Simulation summary

With r2SCAN, we obtain for Fe3Si (Fm-3m) a shear modulus of 49 GPa and a Young's modulus of 136 GPa. Experiment gives it a shear modulus of 88 GPa (experimental value quoted from Rausch and Kayser) and a Young's modulus of 203.07 GPa. Calculations on Y3CCl (C2/m) with r2SCAN yield a shear modulus of 46 GPa and a Young's modulus of 114 GPa.